[WC] tetragonal Hf₄Cr₂IrRh [No. 123]: magnetic moment = 0.2 μB/atom
[AM05] tetragonal MnCo₂Tl₃ [No. 123]: magnetic moment = 0.8 μB/atom
[optB88-vdW] monoclinic V₂OH₂F₂ [No. 15], applied [010]–[001] shear of +2.4%: magnetic moment = 0.6 μB/atom
[PBEsol+SOC] cubic TaCo₂Al [No. 225], ε_biax = +1% in the (001) plane (remark: doubtful: the smearing may have much effect on the result): magnetic moment = 0.5 μB/atom; vs lab value: unstrained TaCo2Al (Fm-3m): saturation moment per atom 0.375 μB
[HSE06 hybrid DFT] Pt5Ni [P4/mmm], spins alternating (001) planes (remark: doubtful): magnetic moment = 0.3 μB/atom
[r2SCAN meta-GGA] χ-WCo₃, ε_biax = +1.6% in the (10-10) plane: magnetic moment = 0.5 μB/atom
[r2SCAN meta-GGA] triclinic Pd₈Ni₃Pt [No. 1], uniaxial strain ∥ [100]: +0.8%: magnetic moment = 0.5 μB/atom
[r2SCAN meta-GGA] paramontroseite VO2 [Pnma], -1.6% biaxial strain in the (010) plane: magnetic moment = 0.3 μB/atom
[PBEsol+SOC] tetragonal NpCuPO [No. 129], uniaxial strain ∥ [001]: +1.6%: magnetic moment = 0.7 μB/atom
[r2SCAN meta-GGA] Fe2Ga3 [P-3m1]: magnetic moment = 0.9 μB/atom
[MS-B86bl] rhombohedral lanthanum ferrite, uniaxial strain ∥ [11-20]: +2% (remark: doubtful: the cells may differ in a second way, such as a distortion that only some of them made, so their differences needn't come from the stated change): magnetic moment = 0.9 μB/atom; vs lab value: unstrained LaFeO3 (orthorhombic perovskite, Pnma): saturation moment per atom 0.0088 μB (single crystal, in a saturating field, weak ferromagnetic moment of canted antiferromagnet)
[r2SCAN meta-GGA] Co2PtTiGe [Amm2], at 6 GPa: magnetic moment = 0.0 μB/atom
[v2-sregTM] MnB4 [Pnnm], -0.75% uniaxial strain along [001]: magnetic moment = 0.1 μB/atom
[r2SCAN+rVV10] ludlamite H₈Fe₃P₂O₁₂: magnetic moment = 0.5 μB/atom
[HSE03] cubic Mo₂AuSe₄ [No. 227], at the lattice parameters of Cr₂AuSe₄: magnetic moment = 0.7 μB/atom
[ωB97X] monoclinic PbVO₃ [No. 11], in the ferromagnetic phase: magnetic moment = 0.2 μB/atom
[LAK] orthorhombic W₂CoPt [No. 47]: magnetic moment = 0.3 μB/atom
[r2SCAN meta-GGA] monoclinic MnFe₄Pt₃ [No. 6], ε_biax = -2% in the (001) plane: magnetic moment = 0.0 μB/atom
[r2SCAN+SOC] cubic NaAu₃MnTe₄ [No. 215]: magnetic moment = 0.4 μB/atom
[SOGGA] orthorhombic FeMnPtAu₅ [No. 25]: magnetic moment = 0.9 μB/atom
[DFT (PBEsol)] orthorhombic MnFe₅Pd₂ [No. 47], ε_biax = +1% in the (001) plane: magnetic moment = 2.2 μB/atom
[DFT-LDA] CoPd [Pmma], +1.5% biaxial strain in the (001) plane: magnetic moment = 1.1 μB/atom; vs lab value: unstrained CoPd (alloy, Fm-3m): saturation moment per atom 1.165 μB (magnetic induction)
[rMS-RPBEl] monoclinic FeGaO₄ [No. 14], at the lattice parameters of RuGaO₄: magnetic moment = 0.5 μB/atom
[DFT (PBEsol)] orthorhombic NiPt₇Sn [No. 44]: magnetic moment = 0.1 μB/atom